Calculations on Au with EAM (force field) yield a shear modulus (Hill average) of 30.07 GPa, a Young's modulus (Hill average) of 84.44 GPa, an elastic constant C11 of 168.8 GPa, an elastic constant C12 of 135.3 GPa and an elastic constant C44 of 44.50 GPa. Measurements on it find a shear modulus of 27 GPa, a Young's modulus of 82.7 GPa (fcc), a C11 of 186 GPa (fcc), a C12 of 163.8 GPa (fcc, single crystal, 298 K, adiabatic) and a C44 of 41.95 GPa (single crystal, 293 K, adiabatic).

With hybrid DFT (HSE06), we obtain for orthorhombic Zr<sub>3</sub>SiO<sub>8</sub> (space group Amm2, #38) (on the lattice of Zr3TiO8) a calculated smallest direct gap of 4.893 eV.

With PET-OMAD-S (machine-learned potential), we obtain for tetragonal ordered W<sub>0.75</sub>Mo<sub>0.25</sub>O<sub>3</sub> (space group I4mm, #107) (+1% biaxial strain in the (001) plane, other dimensions held) an energy relative to the unstrained cell of 4.314 meV/atom and a mean in-plane stress, positive in tension of 4.887 GPa.

Calculations on InAlPAs (space group Pm) (+3% uniaxial strain along [010]) with DFT (r2SCAN) yield a volume of 24.5 Å³ per atom.

Calculations on a two-dimensional crystal of CdGeI<sub>6</sub> (+1.6% biaxial strain in its plane) with PBE+rVV10L yield an ionization potential of 6.13 eV.

Calculations on rhombohedral BiSbTe<sub>3</sub> (space group R3m, #160) with PBE+D3(BJ) yield a volume of 32.5 Å³ per atom.

Calculations on Li5Ni2O2F5 (space group I4/mmm) with PBE+U yield a net moment of 0.00 μB per atom.

Calculations on MoReSe4 (space group P-6m2) with SCAN yield a net moment of 0.00 μB per atom.

Calculations on cesium magnesium bromide (space group No. 194) (on the lattice of CsCdBr3) with HSE06@PBE yield a calculated band gap of 5.27 eV.

Calculations on ZnO (space group P42/mnm) with DFT (PBE) yield a volume of 13.0 Å³ per atom. As measured, ZnO (P63mc) has a volume of 11.90 Å³/atom (293 K, diffraction).

With DFT (PBEsol), we obtain for orthorhombic CsRbSiBrI<sub>5</sub> (space group Imm2, #44) (+1.6% biaxial strain in the (001) plane) (remark: doubtful: the gap is so narrow that the bands may be inverted) a hole mass (harmonic mean over directions) of 0.731 m_e.

With DFT (LDA), we obtain for hexagonal tantalum phosphide TaP (space group P-6m2, #187) (+2.4% biaxial strain in the (0001) plane, other dimensions held) (remark: without LO-TO splitting) a top optical phonon of 353 cm⁻¹. As measured, unstrained TaP (I41md) has a highest zone-centre phonon of 411 cm⁻¹ (single crystal, Raman at room temperature).